Calculated properties

formula  space group  system  method  result  measured
Na2Cu2ZrS4  C2/m  -  HSE06  theoretical least direct gap 0.68 eV  -
orthorhombic cadmium silicon arsenide  Pna21  -  r2SCAN  electronic permittivity by r2SCAN 10.95  CdSiAs2 (I-42d): electronic permittivity = 11.6 (in the basal plane)
monoclinic indium chromium sulfide InCr3S6  C2/m  -  r2SCAN+rVV10  volume 19 Å³/atom  -
rhombohedral intermetallic Th3ScPb3Bi  R3m  -  r2SCAN  magnetic moment 0.0 μB/atom  -
monoclinic lithium zinc oxide Li4Zn3O5  C2  -  HSE06  magnetic moment 0.0 μB/atom  -
rhombohedral indium monotelluride  R3m  -  HSE06  theoretical least direct gap 1.10 eV  InTe (tetragonal TlSe-type, I4/mcm): band gap = 0.4 eV (77 K, scanning tunnelling spectroscopy)
monoclinic mercury niobium oxide HgNbO3  P21/c  -  r2SCAN  theoretical band gap 2.2 eV  -
tetragonal thallium metaphosphate  P-421c  -  r2SCAN+rVV10  theoretical band gap 3.8 eV  -
ε-titanium hydride  I4/mmm  -  r2SCAN  volume 7 Å³/atom  volume = 7.25 Å³/atom (diffraction)
tetragonal intermetallic ZrZnInAl  P4/mmm  -  r2SCAN  volume 18 Å³/atom  -
antifluorite Na2S  Fm-3m  -  r2SCAN  electronic permittivity 3.20  -
tetragonal Tl2ZnGeTe4  I-42m  -  r2SCAN+rVV10  magnetic moment 0.0 μB/atom  -
tetragonal intermetallic BaIn3Sn  I4mm  -  PBEsol  volume 30 Å³/atom  -
Ca2FeN2  C2/m  -  r2SCAN  volume 16 Å³/atom  -
rhombohedral zinc selenite  R-3  -  r2SCAN+rVV10  formation energy -1.2 eV/atom  ZnSeO3 (phase not stated): formation enthalpy = -155.9 kcal/mol (298 K)
rhombohedral gallium fluoride  -  -  r2SCAN  electronic permittivity 2.23; lowest optical vibration at Γ 146 cm⁻¹; highest vibration at Γ, with the longitudinal shift 666 cm⁻¹  -
orthorhombic Ge2BiP3  Pnma  temperature: 300, bands: hse06, carriers: holes, doping: 19  strained cells' stresses (r2SCAN+rVV10)  longitudinal modulus, as AMSET was given it 61 GPa  -
rhombohedral titanium chromium ruthenium arsenide TiCrRu2As2  R3m  -  r2SCAN  static dielectric constant 52  -
YZr2  P6/mmm  -  anisotropic Eliashberg theory in PBEsol  superconducting temperature by anisotropic Eliashberg theory 3.8 K  -
Li2SiF6  P321  -  r2SCAN  volume 10 Å³/atom  -
monoclinic indium niobate  P2/c  -  r2SCAN  share of the lattice thermal conductivity that is tunnelling between modes at 300 K by the Boltzmann equation in r2SCAN 4 %; ratio of the best direction's lattice thermal conductivity to the worst's at 300 K by the Boltzmann equation in r2SCAN 1.80; lattice thermal conductivity in its worst direction at 300 K by the Boltzmann equation in r2SCAN 6.85 W/(m K); mean width of the phonons, as a share of their frequency, at 300 K by the Boltzmann equation in r2SCAN 1.7 %; lattice thermal conductivity in its best direction at 300 K by the Boltzmann equation in r2SCAN 12.34 W/(m K); free path beyond which half of the heat is carried at 300 K by the Boltzmann equation in r2SCAN 37.9 nm  -
cubic cesium lead tin bromide Cs2PbSnBr6  Fm-3m  -  r2SCAN+rVV10  formation energy -1.4 eV/atom  -
cubic intermetallic Li2MgZn  F-43m  -  PBEsol  density 2.55 g/cm³; states at Fermi level 0.37 per eV per atom  -
tetragonal scandium titanium rhodium phosphide ScTiRh5P2  P4/mmm  wavelength: 350, thickness: 10  r2SCAN  chroma C* 1; share of sunlight that a flat surface absorbs 40 %; transmittance of daylight through a film 10 nm thick 13 %; width of the hyperbolic range of photon energy 0.00 eV; contrast of the reflectance between polarisations at 350 nm 6 points  -